Q: What does GGA-PBE give for Pb4GeCSn2 (space group Pm)?
A: The D(E) averaged from about 0.2 eV below to about 0.2 eV above EF is 0.393 states/eV per atom.

Task: estimate the PBE+D3(BJ) result for Hf2S2SeTe (space group P3m1) (-1.2% biaxial strain in the (0001) plane).
Answer: D(E) averaged from about 0.2 eV below to about 0.2 eV above EF 0.382 states/eV per atom, strain energy 3.450 meV/atom and mean in-plane normal stress in the tension-positive convention -1.674 GPa

Task: estimate the DFT-LDA result for Ba2TiTaO6 (space group P4/mmm) (+3.38% shear strain between [100] and [001]).
Answer: D(E) averaged from about 0.2 eV below to about 0.2 eV above EF 0.228 states/eV per atom

Task: estimate the GGA-PBEsol result for RuIr (space group P-6m2).
Answer: D(E) averaged from about 0.2 eV below to about 0.2 eV above EF 0.912 states/eV per atom, Fermi velocity averaged over the Fermi surface 5.310 10⁵ m/s, direction-averaged Drude plasma frequency 8.172 eV, basal-plane Drude plasma energy ħω_p 8.206 eV, intraband plasma energy for polarisation parallel to the c axis 8.102 eV and (ρλ)_avg over directions 4.968 10⁻¹⁶ Ω m²

Q: What does r²SCAN give for W4FeNiB4 (space group C2/m) (+3% biaxial strain in the (100) plane)?
A: The D(E) averaged from about 0.2 eV below to about 0.2 eV above EF is 0.389 states/eV per atom.

Q: What does GGA-PBE give for CrMnPGe (space group P3m1) (remark: not the ground state)?
A: The D(E) averaged from about 0.2 eV below to about 0.2 eV above EF is 0.801 states/eV per atom, the Fermi velocity averaged over the Fermi surface is 1.875 10⁵ m/s, the spin polarisation near the Fermi level is -3.20 % and the largest local magnetic moment (spin contribution) is 1.922 Bohr magnetons.

Task: estimate the rev-vdW-DF2 result for ZrNbMo2N4 (space group P2/m).
Answer: D(E) averaged from about 0.2 eV below to about 0.2 eV above EF 0.318 states/eV per atom

Task: estimate the LDA (VWN) result for romarchite (SnO) (-0.8% biaxial strain in the (100) plane).
Answer: D(E) averaged from about 0.2 eV below to about 0.2 eV above EF 0.034 states/eV per atom

Q: What does r²SCAN give for CsCl-type CoAl (+2.25% uniaxial strain along [001], other dimensions held)?
A: The D(E) averaged from about 0.2 eV below to about 0.2 eV above EF is 0.380 states/eV per atom.

Q: What does PBE+D3(BJ) give for Ag2Ga2SSe3 (space group P3m1) (on the lattice of In2Ga2SSe3)?
A: The D(E) averaged from about 0.2 eV below to about 0.2 eV above EF is 0.406 states/eV per atom.

Q: What does GGA-PBE give for Ta2NbWC4 (space group P-6m2) (-2% biaxial strain in the (0001) plane)?
A: The D(E) averaged from about 0.2 eV below to about 0.2 eV above EF is 0.635 states/eV per atom.

Task: estimate the r²SCAN+rVV10 result for Mn6PtNiN2 (space group P4/mmm) (-2.4% biaxial strain in the (001) plane).
Answer: D(E) averaged from about 0.2 eV below to about 0.2 eV above EF 1.141 states/eV per atom, strain energy 27.91 meV/atom and mean in-plane normal stress in the tension-positive convention -19.24 GPa

Task: estimate the GGA-PBE result for 4H-Ag (space group P6_3/mmc) (started as P63/mmc).
Answer: D(E) averaged from about 0.2 eV below to about 0.2 eV above EF 0.267 states/eV per atom and Fermi velocity averaged over the Fermi surface 13.87 10⁵ m/s

Task: estimate the DFT-LDA result for Ni3Ag3Sn2 (space group Pm) (+1% biaxial strain in the (001) plane).
Answer: D(E) averaged from about 0.2 eV below to about 0.2 eV above EF 0.522 states/eV per atom, strain energy 2.288 meV/atom and mean in-plane normal stress in the tension-positive convention 2.348 GPa

Task: estimate the MS2 result for RhCo (space group P-6m2) (+2% biaxial strain in the (0001) plane).
Answer: D(E) averaged from about 0.2 eV below to about 0.2 eV above EF 0.939 states/eV per atom, Fermi velocity averaged over the Fermi surface 3.807 10⁵ m/s, spin polarisation near the Fermi level -43.39 % and largest local magnetic moment (spin contribution) 2.130 Bohr magnetons

Task: estimate the GGA-PBEsol result for Sr2RhO2S2 (space group I4/mmm) (remark: doubtful).
Answer: D(E) averaged from about 0.2 eV below to about 0.2 eV above EF 0.725 states/eV per atom

Q: What does optB88-vdW give for ZrWC2 (space group P-6m2) (+2.4% uniaxial strain along [1-100])?
A: The D(E) averaged from about 0.2 eV below to about 0.2 eV above EF is 0.623 states/eV per atom and the Fermi velocity averaged over the Fermi surface is 3.074 10⁵ m/s.

Task: estimate the DFT-LDA result for CdHgBiF (space group P-6m2).
Answer: D(E) averaged from about 0.2 eV below to about 0.2 eV above EF 0.239 states/eV per atom and Fermi velocity averaged over the Fermi surface 6.217 10⁵ m/s

Q: What does DFT-LDA give for SnWS2Se2 (space group P3m1)?
A: The D(E) averaged from about 0.2 eV below to about 0.2 eV above EF is 0.260 states/eV per atom.

Task: estimate the r²SCAN+D3(BJ) result for AgGaOS (space group Pmm2) (-3.6% biaxial strain in the (010) plane, other dimensions held).
Answer: D(E) averaged from about 0.2 eV below to about 0.2 eV above EF 0.067 states/eV per atom

Task: estimate the r²SCAN result for C15 ZrMn2 (space group Fd-3m) (spins alternating (001) planes).
Answer: D(E) averaged from about 0.2 eV below to about 0.2 eV above EF 0.865 states/eV per atom and largest local magnetic moment (spin contribution) 2.636 Bohr magnetons

Q: What does GGA-PBEsol give for InGa4As2Sb3 (space group R3m) (+3% biaxial strain in the (0001) plane) (remark: doubtful)?
A: The D(E) averaged from about 0.2 eV below to about 0.2 eV above EF is 0.042 states/eV per atom.

Q: What does GGA-PBEsol give for AgZnAs (space group F-43m)?
A: The D(E) averaged from about 0.2 eV below to about 0.2 eV above EF is 0.131 states/eV per atom, the single-crystal elastic constant C11 is 90.56 GPa, the single-crystal elastic constant C12 is 74.64 GPa and the single-crystal elastic constant C44 is -7.79 GPa.

Q: What does revPBE give for Fe3Co2Ni (space group Cmmm)?
A: The D(E) averaged from about 0.2 eV below to about 0.2 eV above EF is 0.982 states/eV per atom, the spin polarisation near the Fermi level is -72.18 % and the largest local magnetic moment (spin contribution) is 2.816 Bohr magnetons.

Task: estimate the LAK result for BeNi (space group Pm-3m) (+1.6% biaxial strain in the (001) plane, other dimensions held).
Answer: D(E) averaged from about 0.2 eV below to about 0.2 eV above EF 0.455 states/eV per atom, Fermi velocity averaged over the Fermi surface 4.450 10⁵ m/s, strain energy 5.742 meV/atom and mean in-plane normal stress in the tension-positive convention 5.763 GPa

Q: What does GGA-PBEsol give for AuMn (space group P4/nmm) (remark: not the ground state)?
A: The D(E) averaged from about 0.2 eV below to about 0.2 eV above EF is 0.816 states/eV per atom, the Fermi velocity averaged over the Fermi surface is 3.397 10⁵ m/s, the spin polarisation near the Fermi level is -50.66 % and the largest local magnetic moment (spin contribution) is 3.453 Bohr magnetons.
Experimentally, AuMn (CsCl type, tetragonally distorted at room temperature, P4/mmm) has an ordered moment of 4.6 μB (for Mn, extrapolated to 0 K).

Q: What does GGA-PBEsol give for MoCu2Al (space group F-43m) (on the lattice of NiCu2Al)?
A: The D(E) averaged from about 0.2 eV below to about 0.2 eV above EF is 1.011 states/eV per atom, the Fermi velocity averaged over the Fermi surface is 2.243 10⁵ m/s and the spin polarisation near the Fermi level is 4.83 %.

Task: estimate the PBE+D3(BJ) result for Hg6PAs (space group P-6m2).
Answer: D(E) averaged from about 0.2 eV below to about 0.2 eV above EF 0.471 states/eV per atom

Task: estimate the GGA-PBEsol result for Zr3CN (space group R3c) (+1% biaxial strain in the (10-10) plane).
Answer: D(E) averaged from about 0.2 eV below to about 0.2 eV above EF 0.771 states/eV per atom

Q: What does GGA-PBE give for HfTiSi4 (space group Amm2)?
A: The D(E) averaged from about 0.2 eV below to about 0.2 eV above EF is 0.221 states/eV per atom.

Task: estimate the DFT-LDA result for Cu (space group Fm-3m) (remark: doubtful).
Answer: D(E) averaged from about 0.2 eV below to about 0.2 eV above EF 0.288 states/eV per atom, Voigt–Reuss–Hill shear modulus 65.72 GPa, isotropic Young's modulus in the Voigt–Reuss–Hill (VRH) scheme 177.8 GPa, single-crystal elastic constant C11 246.2 GPa, single-crystal elastic constant C12 178.7 GPa and single-crystal elastic constant C44 102.4 GPa
In the lab, Cu (Fm-3m) shows a shear modulus of 46 GPa (298 K, annealed), a Young's modulus of 130 GPa (fcc, 298 K), a C11 of 168.4 GPa (single crystal, 300 K), a C12 of 122 GPa and a C44 of 75.1 GPa (A1, single crystal, 298 K, adiabatic).

Q: What does GGA-PBEsol give for Ge3C (space group R3m)?
A: The D(E) averaged from about 0.2 eV below to about 0.2 eV above EF is 0.148 states/eV per atom.